Simulation summary

Q: What does r2SCAN meta-GGA give for rhombohedral Zr2Mo3Ir [No. 166] (sheared by +3% between the [11-20] and [1-100] axes)?
A: The density of states within about 0.2 eV of the Fermi level is 0.722 states/eV per atom, the energy relative to the unstrained cell is 3.310 meV/atom and the shear stress is 1.970 GPa.

Q: What does GGA-PBEsol give for rhombohedral SnHgS2 [No. 160]?
A: The calculated band gap is 0.4 eV.

Q: What does rVV10 give for Hf3Se2 [I4/mmm] (+1.5% uniaxial strain along [110], other dimensions held)?
A: The density of states within about 0.2 eV of the Fermi level is 0.340 states/eV per atom, the energy relative to the unstrained cell is 3.738 meV/atom and the uniaxial stress, positive in tension is 3.411 GPa.

Task: estimate the r2SCAN meta-GGA result for scheelite-type YVO4 [I41/a] (+2% uniaxial strain along [001], other dimensions held) (remark: without LO-TO splitting).
Answer: highest zone-center phonon frequency 839 cm-1
Measurements on unstrained YVO4 (I41/a) find a highest zone-centre phonon of 829 cm⁻¹ (Raman).

Task: estimate the GGA-PBEsol result for tetragonal Li5Cu3 [No. 123] (remark: without LO-TO splitting).
Answer: highest zone-center phonon frequency 382 cm-1

Q: What does r2SCAN meta-GGA give for monoclinic K3Al2GaSb3H3 [No. 8]?
A: The volume is 26 Å³/atom.

Q: What does DFT-LDA give for monoclinic Co2NiSi3P6 [No. 5]?
A: The volume is 16 Å³/atom.

Task: estimate the rSCAN result for trigonal SrAl2C2 [No. 164].
Answer: formation energy -0.3 eV/atom